[HSE12] Ba2AuCu2 (R-3m), on the lattice of Ba2RhCu2: density of states within about 0.2 eV of the Fermi level = 0.516 states/eV per atom
[r2SCAN] mercury thallium lead chloride HgTl2PbCl4 (C2/m, no. 12), (100) in-plane biaxial strain of -2%: volume = 30.9 Å³ per atom
[PBEsol] Ag2 Hg1 Se3 Si1 Te1 (Cm, no. 8): density of states within about 0.2 eV of the Fermi level = 0.063 states/eV per atom, shear modulus (Hill average) = 14.52 GPa, Young's modulus (Hill average) = 39.46 GPa, Poisson's ratio (Hill average) = 0.359, longitudinal speed of sound in a polycrystal = 3.219 km/s, transverse speed of sound in a polycrystal = 1.508 km/s
[LDA] titanium vanadium carbide TiV3C4 (Pmm2, no. 25): formation energy = 0.09 eV per atom
[PBE0+SOC] Cs1 I1 O6 Si1 (P312, no. 149) (remark: without LO-TO splitting): highest zone-center phonon frequency = 792 cm⁻¹
[rVV10] In1 S3 Si1 (P-31m, no. 162), (0001) in-plane biaxial strain of -1%: energy relative to the unstrained cell = 2.113 meV/atom, mean in-plane stress, positive in tension = -1.486 GPa
[HSE06] Pb7S3Se4 (R3m): calculated smallest direct gap = 0.786 eV
[r²SCAN50] As1 Sb1 Sn2 Sr1 (C2/m, no. 12): energy of mixing from SrSn2Sb2 and SrSn2As2 in the R-3m structure = 20.67 meV/atom
[r2SCAN] Ta-Ir-Pt-Ni compound TaIrPtNi (I-4m2, no. 119): formation energy = -0.60 eV per atom
[PET-OMat-S (machine-learned potential)] cobalt zirconium germanide Co2ZrGe2 (I4/mmm, no. 139), (110) in-plane biaxial strain of -0.8%: volume = 14.6 Å³ per atom
[PBEsol] ordered CdS0.4Se0.4Te0.2 (Imm2, no. 44): shear modulus (Hill average) = 15.62 GPa, Young's modulus (Hill average) = 42.66 GPa, Poisson's ratio (Hill average) = 0.365, longitudinal speed of sound in a polycrystal = 3.678 km/s, transverse speed of sound in a polycrystal = 1.694 km/s
[optB86b-vdW] lithium lutetium niobium oxide LiLu2NbO6 (R3, no. 146) (remark: doubtful: it includes the strain energy of another functional's geometry): formation energy = -3.19 eV per atom
[r2SCAN] Br1 Cl5 Cs2 Ge1 (I4mm, no. 107), ε = +1.6% along [110], all other strain components zero: energy relative to the unstrained cell = 0.458 meV/atom, uniaxial stress, positive in tension = 0.284 GPa
[HSE06] Cu2 S3 Si1 (Imm2, no. 44), (010) in-plane biaxial strain of -1.5%: calculated band gap = 1.34 eV [experiment: unstrained Cu2 S3 Si1 (Cc): band gap 2.56 eV (powder)]
[r²SCAN+SOC] YPb2 (Cmcm): volume = 28.4 Å³ per atom [experiment: volume 27.77 Å³/atom (diffraction)]
[rVV10] ordered Hf0.75Zr0.25Se2 (P-3m1, no. 164), at 4 gigapascals: volume = 23.7 Å³ per atom
[r²SCAN+D3(BJ)] Se5 Te1 Ti3 (P3m1, no. 156), in the Zr3Se5Te lattice (remark: without LO-TO splitting): highest zone-center phonon frequency = 274 cm⁻¹
[HSE06] cesium vanadium sulfide CsVS3 (C222_1, no. 20): formation energy = -1.07 eV per atom
[r2SCAN] ordered Mg0.25Cd0.25Zn0.5Te0.5S0.5 (P2, no. 3): volume = 26.2 Å³ per atom
[r2SCAN] ordered Al0.25Ga0.75P (P3m1, no. 156) (remark: without LO-TO splitting): highest zone-center phonon frequency = 451 cm⁻¹
[SCAN] lithium ruthenium fluoride LiRuF6 (P312, no. 149): largest spin moment on one atom = 2.174 μB
[PBEsol] As1 Au2 In1 Se4 (P1, no. 1): volume = 26.2 Å³ per atom
[PBEsol] Ru-Ni compound Ru2Ni (P-62m, no. 189): volume = 12.5 Å³ per atom
[PET-OMAD-S (machine-learned potential)] rubidium lithium tungsten oxide RbLiWO4 (I-4, no. 82), uniaxial strain ∥ [001]: -1.2%: lowest optical phonon at the zone centre (negative if imaginary) = 70.91 cm⁻¹
[HSE06] ferroelectric LiNbO3 (R3c): calculated smallest direct gap = 5.105 eV [experiment: smallest direct gap 4.0 eV (single crystal, 298 K, direct transition)]
[HSE06] Lu-Al-Sn compound LuAlSn (P-6m2, no. 187): formation energy = -0.33 eV per atom
[AM05] In3Ga2AsSb4 (R3m), -0.75% uniaxial strain along [0001]: calculated band gap = 0.00 eV
[LDA] Ni5Ag (P4/mmm), on the lattice of Pd5Ag (remark: doubtful: a control may not isolate what it is meant to, or may not be quite as described): net magnetic moment = 0.53 μB per atom
[HSE06] Ta-Co-Ni-Cu compound TaCoNiCu (Pmmm, no. 47), in the TaRuNiCu lattice: calculated band gap = 0.00 eV
[PET-OMAD-S (machine-learned potential)] sodium lutetium oxide Na3LuO3 (Pm-3m, no. 221) (remark: without LO-TO splitting): highest zone-center phonon frequency = 380 cm⁻¹
[r2SCAN] Br1 O1 P1 (P4/nmm, no. 129): hole mass (harmonic mean over directions) = 0.550 m_e
[MACE-MPA-0 (machine-learned potential)] Mg6HgSe3Te4 (R3m) (remark: without LO-TO splitting): highest zone-center phonon frequency = 280 cm⁻¹